formula  space group  system  theory  remark  calculated band gap [eV]  expt.
Hf$_{3}$PbSe$_{8}$  Cmmm, #65  +1.5% [010] uniaxial strain  RPBE  -  0.00  -
antifluorite Li$_{2}$Te  Fm-3m, #225  -  HSE06@PBE  -  3.11  -
Co$_{3}$Ge$_{2}$Se$_{2}$  R-3m, #166  +2.4% [0001] uniaxial strain  DFT (PBE)  -  0.00  -
TaNbC2  P-6m2  -  DFT (r2SCAN)  -  0.00  -
Zn$_{2}$MgO$_{3}$  P3m1, #156  -  DFT (LDA)  -  1.49  Zn2MgO3 (alloy, P63mc): band gap = 3.99 eV (film, optical transmission)
H$_{4}$ScNF$_{4}$  I4/mcm, #140  -  PBE0  -  8.89  -
PtAsF  -  sheet  hybrid DFT (HSE06)  -  2.76  -
HfSrO$_{3}$  P4/mbm, #127  under biaxial strain of -4.5% in the (110) plane  PBE0@PBE  -  6.10  unstrained HfSrO3 (cubic perovskite, Pm-3m): band gap = 6.1 eV
ZrSi$_{3}$O$_{8}$  P3, #143  lattice fixed to that of TiSi$_{3}$O$_{8}$  hybrid DFT (HSE06)  -  6.85  -
Ga$_{2}$La  P6/mmm, #191  under biaxial strain of +1% in the (0001) plane, other dimensions fixed  DFT (PBE)  -  0.00  unstrained Ga2La (P6/mmm): band gap = 0 eV (a metal, no gap)
Sn$_{2}$TiS$_{3}$Se$_{3}$  P3m1, #156  -2.4% [1-100] uniaxial strain  PBE+D3(BJ)  doubtful: the gap is so narrow that the bands may be crossed or inverted  0.12  -
Ge$_{3}$Si$_{3}$N$_{8}$  P-6, #174  under an applied pressure of 10 GPa  HSE06@PBE  -  5.00  -
AlNaAsI  Fmmm, #69  under biaxial strain of +1% in the (010) plane, other dimensions fixed  DFT (PBE)  -  1.05  -
Al$_{3}$P$_{2}$As  Imm2, #44  -  DFT (LDA)  -  1.32  -
GePN$_{3}$  Amm2, #38  -  GW (G0W0@PBE)  -  2.03  -
willemite-II Si$_{3}$N$_{4}$  I-43d, #220  -  DFT (LDA)  -  3.91  Si3N4 (amorphous): band gap = 5.0 eV (298 K)
SnCdPSb  R3m, #160  -  WC  -  0.00  -
B2 RuAl  Pm-3m  +1.2% biaxial strain in the (001) plane  DFT (LDA)  -  0.00  unstrained RuAl (Pm-3m): band gap = 0 eV (metallic, no gap)
SnGeSe$_{2}$  Pmn2$_{1}$, #31  -  GW (G0W0@PBEsol)  -  0.83  -
TiHfBa$_{3}$O$_{7}$  I4mm, #107  lattice fixed to that of Sr$_{3}$HfTiO$_{7}$  DFT (PBEsol)  -  1.90  -
GeO2  -  sheet  hybrid DFT (HSE06)  -  4.87  -
GaInSe$_{3}$  R32, #155  -  DFT (PBE)  -  0.00  -
W$_{3}$GeSi$_{5}$  Cm, #8  applied [001]–[010] shear of +3%  DFT (PBE)  -  0.00  -
Cd3ZnS4  P-43m  -  DFT (LDA)  -  1.17  -